GGA-PBEsol predicts that tetragonal NbW₂ in #139 has a DOS within ~0.2 eV of EF of 0.393 states/eV per atom, a mean Fermi velocity ⟨vF⟩ of 8.386 10⁵ m/s, an intraband plasma frequency ωp (isotropic average) of 7.144 eV, an in-plane Drude plasma frequency of 7.341 eV, an intraband plasma frequency ωp (E ∥ c) of 6.732 eV and a directionally averaged resistivity–mean free path product of 9.173 10⁻¹⁶ Ω m². LDA predicts that LiPd2Si in Fm-3m has a DOS within ~0.2 eV of EF of 0.410 states/eV per atom and a mean Fermi velocity ⟨vF⟩ of 7.719 10⁵ m/s. GGA-PBE predicts that TaMoCS in P3m1 has a DOS within ~0.2 eV of EF of 0.434 states/eV per atom and a mean Fermi velocity ⟨vF⟩ of 5.201 10⁵ m/s. GGA-PBE gives TiAgCu2 in I-4m2 (on the lattice of TiAgAl2) a DOS within ~0.2 eV of EF of 0.948 states/eV per atom, a mean Fermi velocity ⟨vF⟩ of 2.392 10⁵ m/s, a spin polarization ratio near the Fermi energy of 31.95 % and a maximum site-projected spin moment of 0.585 μB. GGA-PBE predicts that Pd in Fm-3m (+2.25% shear strain between [110] and [001]) has a DOS within ~0.2 eV of EF of 2.089 states/eV per atom, a mean Fermi velocity ⟨vF⟩ of 2.953 10⁵ m/s, an intraband plasma frequency ωp (isotropic average) of 7.473 eV and a directionally averaged resistivity–mean free path product of 4.106 10⁻¹⁶ Ω m². As measured, unstrained Pd (Fm-3m) has a plasma energy of 6.5 eV (crystalline, Drude fit). GGA-PBEsol predicts that cubic RuRhAgTi in #216 has a DOS within ~0.2 eV of EF of 1.317 states/eV per atom, a mean Fermi velocity ⟨vF⟩ of 2.260 10⁵ m/s, a modulus of rigidity (Hill average) of 35.60 GPa, a Hill-averaged Young's modulus of 101.1 GPa, an elastic stiffness constant C11 of 221.6 GPa and an elastic stiffness constant C12 of 205.8 GPa. r²SCAN predicts that rock-salt hafnium monocarbide has a DOS within ~0.2 eV of EF of 0.122 states/eV per atom, an intraband plasma frequency ωp (isotropic average) of 3.684 eV and a directionally averaged resistivity–mean free path product of 27.76 10⁻¹⁶ Ω m². LDA predicts that trigonal HfNbCN in #156 has a DOS within ~0.2 eV of EF of 0.176 states/eV per atom and a mean Fermi velocity ⟨vF⟩ of 4.818 10⁵ m/s. r²SCAN predicts that NbTiCN in P3m1 has a DOS within ~0.2 eV of EF of 0.646 states/eV per atom and a mean Fermi velocity ⟨vF⟩ of 2.474 10⁵ m/s. GGA-PBE predicts that trigonal AgCuSb₂ in #164 has a DOS within ~0.2 eV of EF of 0.428 states/eV per atom and a mean Fermi velocity ⟨vF⟩ of 7.656 10⁵ m/s. r²SCAN gives tetragonal W₇Mo in #115 a DOS within ~0.2 eV of EF of 0.295 states/eV per atom. r²SCAN predicts that trigonal Cu₂Al₃ in #164 ((0001)-plane biaxial strain: -2%) has a DOS within ~0.2 eV of EF of 0.199 states/eV per atom, a total energy per atom referenced to zero strain of 11.16 meV atom⁻¹ and a mean in-plane stress (negative in compression) of -6.324 GPa. r²SCAN predicts that AlB2-type magnesium diboride (-0.5% uniaxial deformation along [112̄0]) has a DOS within ~0.2 eV of EF of 0.217 states/eV per atom, a mean Fermi velocity ⟨vF⟩ of 8.785 10⁵ m/s, an intraband plasma frequency ωp (isotropic average) of 7.120 eV, a directionally averaged resistivity–mean free path product of 9.223 10⁻¹⁶ Ω m², a total energy per atom referenced to zero strain of 0.291 meV atom⁻¹ and a uniaxial normal stress (compression negative) of -2.162 GPa. Experimentally, unstrained MgB2 (P6/mmm) has a plasma energy of 6.3 eV (in the basal plane, 295 K, ellipsometry and reflectivity). BLYP gives rhombohedral In₂NSb in #160 a DOS within ~0.2 eV of EF of 0.309 states/eV per atom. r²SCAN predicts that hcp osmium has a DOS within ~0.2 eV of EF of 0.578 states/eV per atom and a mean Fermi velocity ⟨vF⟩ of 8.158 10⁵ m/s. PW91 predicts that B2 ruthenium monoaluminide (+1.6% [110] uniaxial strain, lateral dimensions fixed) has a DOS within ~0.2 eV of EF of 0.790 states/eV per atom and a mean Fermi velocity ⟨vF⟩ of 5.549 10⁵ m/s. GGA-PBE predicts that hcp rhenium has a DOS within ~0.2 eV of EF of 0.809 states/eV per atom and a mean Fermi velocity ⟨vF⟩ of 4.966 10⁵ m/s. LDA predicts that 211 MAX phase Ti₂AlC (+2% biaxial strain in (0001), no Poisson relaxation) has a DOS within ~0.2 eV of EF of 0.327 states/eV per atom, a total energy per atom referenced to zero strain of 12.20 meV atom⁻¹ and a mean in-plane stress (negative in compression) of 7.362 GPa. r²SCAN gives Na in C2/m a DOS within ~0.2 eV of EF of 0.458 states/eV per atom, a mean Fermi velocity ⟨vF⟩ of 10.46 10⁵ m/s, an intraband plasma frequency ωp (isotropic average) of 6.098 eV, a directionally averaged resistivity–mean free path product of 14.33 10⁻¹⁶ Ω m² and an E − E_bcc of -2.31 meV atom⁻¹. As measured, Na (Im-3m) has a plasma energy of 5.91 eV (from optical plasma edge, core polarisation neglected). GGA-PBE predicts that cubic Ta₃Ni in #221 (at the lattice parameters of Mo₃Ni) has a DOS within ~0.2 eV of EF of 1.088 states/eV per atom, a mean Fermi velocity ⟨vF⟩ of 3.953 10⁵ m/s and a maximum site-projected spin moment of 0.000 μB. PBE+rVV10L gives AlB2-type NbB2 in P6/mmm a DOS within ~0.2 eV of EF of 0.342 states/eV per atom, a mean Fermi velocity ⟨vF⟩ of 8.151 10⁵ m/s, an intraband plasma frequency ωp (isotropic average) of 8.441 eV, an in-plane Drude plasma frequency of 8.335 eV, an intraband plasma frequency ωp (E ∥ c) of 8.652 eV and a directionally averaged resistivity–mean free path product of 6.034 10⁻¹⁶ Ω m². WC predicts that WAlC2 in P3m1 has a DOS within ~0.2 eV of EF of 0.430 states/eV per atom and a mean Fermi velocity ⟨vF⟩ of 3.240 10⁵ m/s. GGA-PBEsol gives B2 ScRu in Pm-3m (-0.5% biaxial strain in the (001) plane) a DOS within ~0.2 eV of EF of 0.887 states/eV per atom, a mean Fermi velocity ⟨vF⟩ of 5.351 10⁵ m/s, an intraband plasma frequency ωp (isotropic average) of 7.545 eV, an in-plane Drude plasma frequency of 7.546 eV, an intraband plasma frequency ωp (E ∥ c) of 7.545 eV and a directionally averaged resistivity–mean free path product of 6.299 10⁻¹⁶ Ω m². GGA-PBEsol predicts that Al in Fm-3m (-1.5% biaxial strain in the (001) plane) has a DOS within ~0.2 eV of EF of 0.383 states/eV per atom, a mean Fermi velocity ⟨vF⟩ of 14.91 10⁵ m/s, an intraband plasma frequency ωp (isotropic average) of 12.41 eV, an in-plane Drude plasma frequency of 12.31 eV, an intraband plasma frequency ωp (E ∥ c) of 12.61 eV and a directionally averaged resistivity–mean free path product of 5.063 10⁻¹⁶ Ω m². Experimentally, unstrained Al (Fm-3m) has a plasma energy of 14.8 eV, a plasma energy of 14.98 eV and a product of resistivity and mean free path of 7.6 10⁻¹⁶ Ω m² (single crystal, by Fuchs' model, residual resistivity against thickness).